PBEsol gives Sn2GeSiO8 (space group Pm) (+0.75% biaxial strain in the (001) plane) a direction-averaged hole mass mh (harmonic mean) of 1.493 mₑ, an E(ε) − E(0) of 0.975 meV per atom and an average in-plane stress (σxx + σyy)/2 (tensile > 0) of 2.266 GPa. PET-MAD-S 1.6 (machine-learned potential) gives Ti₂TaZrSi₄ (space group Pmmm) a formation enthalpy of -0.4 eV atom⁻¹. MACE-MPA-0 (machine-learned potential) gives CuCoSi₂ (space group Pmn2₁) (biaxial ε∥ = -0.75%, (100) plane) an E(ε) − E(0) of 0.446 meV per atom and an average in-plane stress (σxx + σyy)/2 (tensile > 0) of -0.831 GPa. CHGNet 0.3.0 (machine-learned potential) predicts that V2RuFe (space group P4/mmm) (+0.8% biaxial strain in the (100) plane) has an average volume per atom of 13 Å^3/atom. LDA gives cubic TaAgO₃ (biaxial ε∥ = -2%, (001) plane) (remark: doubtful) a direction-averaged hole mass mh (harmonic mean) of 1.496 mₑ. PBEsol predicts that Sn₂Pb₃S₂Se₃ (space group R3m) (biaxial ε∥ = +3%, (001) plane) has an average volume per atom of 27 Å^3/atom. PBEsol predicts that GeHfO3 (space group Pm-3m) has a formation enthalpy of -2.1 eV atom⁻¹. LDA predicts that GeZrO4 (space group Cmmm) has a direction-averaged hole mass mh (harmonic mean) of 1.659 mₑ, a G_Hill of 111.2 GPa, a VRH Young's modulus of 288.5 GPa, a Hill-averaged Poisson ratio of 0.298 and a speed of sound (longitudinal, polycrystalline) of 8.203 km/s. PET-OMat-S (machine-learned potential) predicts that ZrTi₃CrN₅ (space group I4mm) has an average volume per atom of 10 Å^3/atom. As measured, MgNb2O6 (Pbcn) has an optical gap of 4.2 eV (single crystal, 15 K, optical absorption edge). WC predicts that MgNb2O6 (space group Pbcn) has a calculated bandgap of 3.6 eV. PBEsol gives AgCuCo₂ (space group P3m1) (remark: doubtful) a spin polarisation of the electronic states near the Fermi level of -46.72 %. HSE06@PBE gives AuLi₂KO₂ (space group I4mm) a calculated bandgap of 4.1 eV.